Computed values

DFT-PBEsol gives Na3IF2 [P-3m1] a volume of 18.5 Å³ per atom. MACE-MPA-0 (machine-learned potential) gives RbIBr [C2/m] an elastic Debye temperature of 93.77 K. DFT-PBEsol predicts that RuRh [I41/amd] has a resistivity times mean free path, ρλ (in the basal plane) of 3.847 10⁻¹⁶ Ω m² and a resistivity times mean free path, ρλ (along c) of 4.433 10⁻¹⁶ Ω m². hybrid DFT (HSE06) gives BaPt3Cu2 [P6/mmm] a volume of 18.2 Å³ per atom. DFT (r2SCAN) predicts that HfGeO4 [I41/amd] has a density of 7.516 g/cm³, a mean distance to the nearest neighbour of 1.804 Å, a lattice constant a of 6.671 Å, a lattice constant c of 6.258 Å and a mean distance from Ge to its 4 nearest neighbours of 1.742 Å. DFT (r2SCAN) predicts that ZnMg5S2Te4 [P3m1] (+2.4% (0001) biaxial strain) (remark: without LO-TO splitting) has a top optical phonon of 369 cm⁻¹. hybrid DFT (HSE06) predicts that ordered In0.4Al0.6P0.8Sb0.2 [R3m] ((11-20) plane strained biaxially by +2%, remaining dimensions unchanged) has a mean distance to the nearest neighbour of 2.483 Å, a shortest distance from Al to its first shell of neighbours of 2.395 Å and a longest distance from Al to its first shell of neighbours of 2.704 Å. DFT-PBEsol predicts that CuGaOS [R-3m] (remark: without LO-TO splitting) has a top optical phonon of 529 cm⁻¹. r²SCAN+D3(BJ) predicts that Bi2Te3-type In2Te3 (+3% uniaxial deformation along [11-20]) (remark: without LO-TO splitting) has a top optical phonon of 153 cm⁻¹. PBEsol+D3 predicts that In2AlP2Bi [P-3m1] has a density of states within about 0.2 eV of the Fermi level of 0.357 states/eV per atom. SevenNet-l3i5+D3(BJ) (machine-learned potential) predicts that CaLa2O4 [Fd-3m] has a bulk modulus of 95 GPa. SevenNet-l3i5 (machine-learned potential) gives Pd5Ti3 [P4/mmm] an energy of formation of -0.63 eV per atom. DFT (r2SCAN) predicts that Bi2MgF8 [C2/m] has an energy of formation of -2.92 eV per atom. DFT (r2SCAN) predicts that Ag5Ti [P4/mmm] has a density of 9.477 g/cm³, a mean distance to the nearest neighbour of 2.885 Å, a lattice constant a of 2.885 Å, a lattice constant c of 12.36 Å and a mean distance from the Ti site to its 12 nearest neighbours of 2.886 Å. DD-r²SCANH gives MgBe2Zn2Te5 [R3m] a theoretical band gap of 3.11 eV. PET-OMat-S (machine-learned potential) predicts that Al4BAs3Sb2 [Cm] has a bulk modulus of 66 GPa. DFT-PBEsol predicts that Sr2AsBr [R-3m] ((0001) plane strained biaxially by +3.6%, remaining dimensions unchanged) has a lowest optical phonon at the zone centre (negative if imaginary) of 49.39 cm⁻¹. DFT (r2SCAN) predicts that ordered In0.5Al0.5P0.5Sb0.5 [Pmm2] ((001) plane strained biaxially by -3%, remaining dimensions unchanged) has a mean distance to the nearest neighbour of 2.476 Å, a shortest distance from P to its first shell of neighbours of 2.387 Å and a longest distance from P to its first shell of neighbours of 2.539 Å. DFT (r2SCAN) gives LaSrPSe [R3m] (-0.8% (0001) biaxial strain) (remark: without LO-TO splitting) a top optical phonon of 249 cm⁻¹. DFT (r2SCAN) predicts that Zn4MoZr [F-43m] (+0.5% (111) biaxial strain) has a volume of 15.0 Å³ per atom. MACE-MPA-0 (machine-learned potential) gives ZnIrScY [F-43m] a bulk modulus of 99 GPa. OFR2 gives ZrHfCN [R3m] a volume of 12.2 Å³ per atom. DFT (LDA) predicts that Pb2CdSnSe4 [P2/m] has a volume of 25.4 Å³ per atom. DFT-PBEsol gives chalcopyrite TlAgSe2 (remark: without LO-TO splitting) a top optical phonon of 177 cm⁻¹. rev-vdW-DF2 gives CrB [Cmcm] (+1.2% shear strain between [100] and [010]) a density of states within about 0.2 eV of the Fermi level of 0.684 states/eV per atom, a mean Fermi velocity of 3.309 10⁵ m/s, an energy relative to the unstrained cell of 0.806 meV/atom and a shear stress of 2.608 GPa. MS0 gives ordered Mg0.5Cd0.5Se0.5Te0.5 [R3m] (external pressure of 2 GPa) a volume of 29.4 Å³ per atom. AFQMC gives SnSrSe2 [Cm] a cohesive energy of 3.978 eV/atom. PET-OMat-S (machine-learned potential) gives Y3ZnAl2 [P4/mmm] a volume of 23.2 Å³ per atom. hybrid DFT (HSE06) predicts that ZnSn2PbSeS3 [Cm] has a mean electron mass of 0.29 electron masses. hybrid DFT (HSE06) predicts that AlGaY3N5 [R3m] (at the lattice parameters of In3GaAlN5) has a theoretical smallest direct gap of 3.130 eV. Experimentally, unstrained NbTe2 (monoclinic distorted 1T, C2/m) has a highest zone-centre phonon of 254.1 cm⁻¹ (Raman spectroscopy). rev-vdW-DF2 predicts that 1T-NbTe2 [P-3m1] (-0.5% uniaxial strain along [1-100]) (remark: without LO-TO splitting) has a top optical phonon of 252 cm⁻¹. optB86b-vdW gives Pb4CdSTe4 [R-3m] (+3% uniaxial strain along [1-100], other dimensions held) a theoretical smallest direct gap of 0.696 eV.